Calculated properties

We ran DFT (PBEsol) on karelianite (V2O3) (+3% shear deformation between [0001] and [1-100]) and found that its computed band gap is 0.00 eV. Measurements on unstrained V2O3 (phase not stated) find a band gap of 0.6 eV (approximate, insulating phase below about 150 K).

We ran HSE06@PBE on alpha-LiSiNO and found that its computed band gap is 7.05 eV.

We ran DFT (PBE) on the rubidium silver iodide RbAgI2 (P-3m1) and found that its computed band gap is 2.14 eV.

We ran DFT (PBE) on SbNi2AlO6 (R3) (+2% biaxial strain in the (0001) plane) and found that its computed band gap is 0.85 eV.

When MgGeAs2 (I-42d) (same cell size and shape as CdGeAs2) is calculated with PBE0@PBE, the computed band gap is 1.88 eV.

When NaH (Fm-3m) is calculated with HSE06@PBE, the computed band gap is 4.85 eV.

When the Na-Pb compound NaPb3 (Pm-3m) is calculated with AM05, the computed band gap is 0.00 eV. Measurements on it find a band gap of 0 eV (cubic, a metal, no gap).

When SiO2 (C2/c) is calculated with HSE06@PBE, the computed band gap is 7.49 eV. Experimentally, SiO2 (hexagonal, P3121) has a band gap of 8.9 eV (direct).

We ran r2SCAN meta-GGA on GeSi7 (Pm) (+2.4% uniaxial strain along [001]) and found that its computed band gap is 0.26 eV.

We ran GW (G0W0@PBE) on WSSe (P-3m1) (+2.4% uniaxial strain along [1-100], other dimensions held) and found that its computed band gap is 1.12 eV. Measurements on WSSe (P3m1) find an optical gap of 1.89 eV (film, 1 layer, 4 K, reflectance contrast and photoluminescence).

We ran HSE06 hybrid DFT on the gallium scandium oxide GaScO3 (P3m1) and found that its computed band gap is 3.32 eV.

We ran optB88-vdW on VHf3CN3 (Amm2) (in the ferromagnetic phase) and found that its computed band gap is 0.00 eV.

We ran LDA (VWN) on TaPtS4 (P2/m) (at 3 GPa) and found that its computed band gap is 0.00 eV.

When α-Li3N ((0001) biaxial strain, ε = -0.5%) is calculated with GW (G0W0@PBEsol), the computed band gap is 1.89 eV. Experimentally, unstrained Li3N (P6/mmm) has a band gap of 2.2 eV (300 K).

We ran HSE06 hybrid DFT on CdCu3SnSiO8 (R3m) and found that its computed band gap is 2.90 eV.

We ran HSEsol on the chromium titanium niobium nitride CrTi4NbN6 (P-3m1) and found that its computed band gap is 0.00 eV.